Calculated properties

| formula | symmetry | case | theory | remark | result | lab value |
|---|---|---|---|---|---|---|
| WMo$_3$Ir$_2$Pt$_2$ | Pmm2 | - | PET-OMAD-S (machine-learned potential) | - | formation energy -0.3 eV per atom | - |
| YGaP$_2$ | P-4m2 | - | PET-OMAD-S+D3(BJ) (machine-learned potential) | - | formation energy -0.5 eV per atom | - |
| MnTiCl$_6$ | - | free-standing 2D crystal, -1.2% in-plane biaxial strain | PBEsol | - | conduction band minimum below the vacuum level 5.5 eV | - |
| RuCo$_2$Pt$_2$Si$_{10}$ | I4mm | pressure: 12 GPa | revTPSS | - | DOS within ~0.4 eV of E$_F$ 0.270 states/eV per atom | - |
| ordered Sn$_{1.5}$Ge$_{1.5}$N$_4$ | C2 | -0.5% axial strain in the [100] direction | GLLB-SC | - | conduction-band effective mass 0.16 mₑ | - |
| La2WO6 | I-42m | +1% biaxial strain in the (001) plane | CHGNet 0.3.0 (machine-learned potential) | - | atomic volume 17 A^3/atom | unstrained La2WO6 (Pmn21): volume = 15.04 Å³/atom (298 K, diffraction) |
| InGa3Al2P2As4 | P1 | +2% uniaxial strain along [100] | HSE06@PBE | - | calculated lowest direct band-gap energy E$_{dir}$ 1.717 eV | - |
| Ga$_6$Se$_5$S | - | free-standing 2D crystal | PBEsol | - | calculated lowest direct band-gap energy E$_{dir}$ 2.307 eV | - |
| Nb2HfO6 | P42/mnm | - | r2SCAN | - | conduction-band effective mass 0.75 mₑ | - |
| TiTaC$_2$ | Pmmn | - | rev-vdW-DF2 | - | atomic volume 11 A^3/atom | - |
| Ga$_3$AlP$_2$Sb$_2$ | P3m1 | in the Ga$_3$AlP$_2$As$_2$ lattice | PW91 | - | DOS within ~0.2 eV of E$_F$ 0.083 states/eV per atom | - |
| AuAlO$_2$ | P3m1 | - | LAK | doubtful: it includes the strain energy of another functional's geometry | formation energy -1.6 eV per atom | - |
| PtSi | P6$_3$/mmc | - | PET-MAD-S 1.6 (machine-learned potential) | - | formation energy -0.6 eV per atom | PtSi (Pnma): formation enthalpy = -120 kJ/mol (298.15 K) |
| ordered InP$_{0.5}$As$_{0.5}$ | R3m | - | r2SCAN | - | calculated lowest direct band-gap energy E$_{dir}$ 0.263 eV | - |
| Li$_4$CoF$_7$ | F-43m | +1.5% biaxial strain parallel to (001), zero out-of-plane strain | PBE | doubtful | net spin moment 0.3 Bohr magnetons per atom | - |
| rock-salt SrO | - | - | HSE06@PBE | - | calculated electronic band gap 5.0 eV | band gap = 5.7 eV |